Computed values

Cd2MgZnS2Se2 in Pm | r²SCAN+D3(BJ) | ΔE_f: -1.02 eV atom⁻¹
Ta3NbRh4 intermetallic in I4/mmm | r²SCAN | lowest optical phonon frequency at Γ (imaginary shown as negative): 73.40 cm-1
α-Ta, ε_[111] = +2.4%, uniaxial | r²SCAN+SOC | N(E) within ~0.2 eV of E_F: 1.349 states/eV per atom | Fermi-surface average of v_F: 5.740 10⁵ m/s | isotropically averaged Drude plasma energy: 8.591 eV | bare in-plane plasma frequency ω_p,ab: 8.584 eV | Drude plasma energy ħω_p along the c axis: 8.604 eV | ⟨ρλ⟩ (orientational average): 4.382 10⁻¹⁶ Ω m²; vs observed: unstrained Ta (Im-3m): plasma energy = 6.2 eV, plasma energy = 7.2 eV (295 K, Drude fit)
CuFe2IO6 in R3 | r²SCAN | net magnetization: 0.00 Bohr magnetons per atom
Al2SeS in P2/m | HSE06 (remark: without LO-TO splitting) | ω_max(Γ): 482 cm-1
barium titanium telluride Ba3Ti2Te6 in I4/mmm | GGA-PBEsol (remark: without LO-TO splitting) | ω_max(Γ): 254 cm-1
Ba2N2Br in C2/c, ε_[100] = -1.6%, uniaxial | N12 | N(E) within ~0.2 eV of E_F: 0.483 states/eV per atom
titanium boride Ti2B in R-3m | PBEsol+U | volume per atom: 13.8 Å3/atom